Task: estimate the r2SCAN+U result for Mg2CoNb2O8 (space group C2/c, #15).
Answer: calculated min. direct gap 3.27 eV

Q: What does HSE06 give for Hg2ZnS3 (space group Cc, #9)?
A: The calculated min. direct gap is 1.20 eV.

Q: What does HSE06 give for Bi2(SO4)3 (space group C2/c)?
A: The calculated min. direct gap is 6.05 eV.

Q: What does r2SCANh give for BaSrZr2O6 (space group P4/mmm)?
A: The calculated min. direct gap is 4.96 eV, the bandgap calculated with spin–orbit coupling (SOC) is 4.63 eV, the density is 5.78 g/cm^3 and the E_hull (compound itself excluded from the hull) is 24 meV atom⁻¹.

Q: What does r2SCAN+U give for perovskite DyCrO3 (remark: 4f levels left out)?
A: The calculated min. direct gap is 3.05 eV and the bandgap calculated with spin–orbit coupling (SOC) is 2.96 eV.
Experiment gives it an optical gap of 3.28 eV (from a Tauc plot for a direct gap, at an unstated temperature, by diffuse reflectance, on a powder).

Task: estimate the HSE06 result for Cu2HgO2 (space group P43212, #96).
Answer: calculated min. direct gap 1.22 eV

Task: estimate the HSE06 result for CuIn2AsTe2 (space group I-4m2).
Answer: calculated min. direct gap 0.63 eV and bandgap calculated with spin–orbit coupling (SOC) 0.42 eV

Q: What does HSE06 give for Mg2CdZnO4 (space group I-42m, #121)?
A: The calculated min. direct gap is 2.99 eV and the bandgap calculated with spin–orbit coupling (SOC) is 2.99 eV.

Task: estimate the HSE06 result for Li3CuS2 (space group Ibam, #72).
Answer: calculated min. direct gap 3.12 eV

Task: estimate the HSE06 result for As16S17 (space group P2, #3).
Answer: calculated min. direct gap 2.31 eV

Task: estimate the HSE06 result for spinel ZnRh2O4.
Answer: calculated min. direct gap 2.92 eV, bandgap calculated with spin–orbit coupling (SOC) 2.94 eV, density 7.26 g/cm^3 and E_hull (compound itself excluded from the hull) -84 meV atom⁻¹
As measured, it has a band gap of 2.1 eV (normal spinel, approximate value, ligand-field gap).

Q: What does HSEsol give for CuAlTe2 (space group I-42d)?
A: The calculated min. direct gap is 2.24 eV, the density is 5.35 g/cm^3 and the E_hull (compound itself excluded from the hull) is -70 meV atom⁻¹.
In the lab, it shows a band gap of 2.06 eV (chalcopyrite, 300 K) and a density of 5.5 g/cm³ (chalcopyrite).

Q: What does r2SCANh give for TiSb12O20 (space group I23)?
A: The calculated min. direct gap is 3.75 eV, the bandgap calculated with spin–orbit coupling (SOC) is 3.39 eV, the density is 6.13 g/cm^3 and the E_hull (compound itself excluded from the hull) is 99 meV atom⁻¹.

Q: What does HSE06 give for triclinic Rb-feldspar (RbAlSi3O8)?
A: The calculated min. direct gap is 6.88 eV.

Q: What does HSE06 give for AgHg2AlTe4 (space group I-42m)?
A: The calculated min. direct gap is 0.92 eV.

Q: What does r2SCAN give for NiTi2O5 (space group Cmcm)?
A: The calculated min. direct gap is 1.58 eV.

Q: What does r2SCANh give for scheelite-type BaMoO4 (space group I41/a, #88)?
A: The calculated min. direct gap is 5.44 eV, the bandgap calculated with spin–orbit coupling (SOC) is 5.43 eV, the density is 4.93 g/cm^3 and the E_hull (compound itself excluded from the hull) is -119 meV atom⁻¹.
Experimentally, BaMoO4 (I41/a) has an optical gap of 4.3 eV (scheelite, powder, solid-state synthesis at 900 C, crystallite size 154 nm, UV-Vis absorption), an optical gap of 4.5 eV (scheelite, powder, ball-milled 5 h at 500 rpm, crystallite size 24 nm, UV-Vis absorption) and a density of 4.975 g/cm³ (scheelite).

Q: What does HSE06 give for pyrochlore Y2Mn2O7?
A: The calculated min. direct gap is 2.71 eV.

Task: estimate the HSE06 result for BiCuW2O8 (space group P-1, #2).
Answer: calculated min. direct gap 2.38 eV
When it is measured, the smallest direct gap is 1.95 eV (triclinic, powder, UV-vis absorption).

Task: estimate the HSE06 result for Cu3VTe3Se (space group R3m).
Answer: calculated min. direct gap 1.52 eV, density 5.68 g/cm^3 and E_hull (compound itself excluded from the hull) 51 meV atom⁻¹

Task: estimate the r2SCAN0 result for alpha′H-Ca2SiO4 (space group Pnma).
Answer: calculated min. direct gap 7.02 eV, density 3.24 g/cm^3 and E_hull (compound itself excluded from the hull) 37 meV atom⁻¹
Experimentally, it has a density of 2.97 g/cm³ (γ, 298 K).

Q: What does HSE06 give for K2CuP (space group Cmcm, #63)?
A: The calculated min. direct gap is 2.01 eV.

Task: estimate the HSE06 result for ZnAlAsS (space group R3m, #160).
Answer: calculated min. direct gap 2.30 eV and bandgap calculated with spin–orbit coupling (SOC) 2.20 eV

Q: What does HSE06 give for Bi3InS6 (space group R3m)?
A: The calculated min. direct gap is 1.35 eV.